DFT results

Task: estimate the r2SCAN+rVV10 result for K3Ce2ZrS6 (C2/m).
Answer: calculated energy gap 0.00 eV

Task: estimate the hybrid DFT (HSE06) result for alpha-bismuth(I) bromide.
Answer: calculated energy gap 1.01 eV
Experimentally, BiBr (C2/m) has a band gap of 0.22 eV (infrared absorption at room temperature).

Task: estimate the hybrid DFT (HSE06) result for Na2LiAlH6 (R-3, #148).
Answer: calculated energy gap 4.04 eV

Task: estimate the r2SCAN+rVV10 result for Cs2BrF (P4/nmm, #129).
Answer: calculated energy gap 4.75 eV

Task: estimate the hybrid DFT (HSE06) result for Sr2Cr2O7 (P-1).
Answer: calculated energy gap 2.22 eV

Q: What does hybrid DFT (HSE06) give for K2CrZr2S6 (C2/m)?
A: The calculated energy gap is 0.00 eV.

Task: estimate the hybrid DFT (HSE06) result for Li2PbCdBr6 (R3, #146).
Answer: calculated energy gap 3.95 eV

Q: What does hybrid DFT (HSE06) give for PrPm2N3 (P-3m1, #164) (remark: 4f levels left out)?
A: The calculated energy gap is 0.58 eV.

Q: What does DFT (r2SCAN) give for AgZnGa2 (Pmna, #53)?
A: The calculated energy gap is 0.00 eV.

Q: What does DFT (r2SCAN) give for La2NiPt4Sb3 (P-4m2, #115)?
A: The calculated energy gap is 0.00 eV.

Task: estimate the hybrid DFT (HSE06) result for Cs3TeF8 (I-42m, #121).
Answer: calculated energy gap 1.42 eV

Task: estimate the hybrid DFT (HSE06) result for Ca2In2S5 (P-3m1).
Answer: calculated energy gap 1.67 eV

Task: estimate the r2SCAN+rVV10 result for C8H10N2 (P2_1/c, #14).
Answer: calculated energy gap 6.43 eV

Task: estimate the hybrid DFT (HSE06) result for Ag2MgSnTe4 (I-4).
Answer: calculated energy gap 1.09 eV

Task: estimate the hybrid DFT (HSE06) result for RbOsTeO6 (P312, #149).
Answer: calculated energy gap 2.03 eV

Task: estimate the r2SCAN+U result for K2Pu2O7 (P2_1/m, #11).
Answer: calculated energy gap 0.85 eV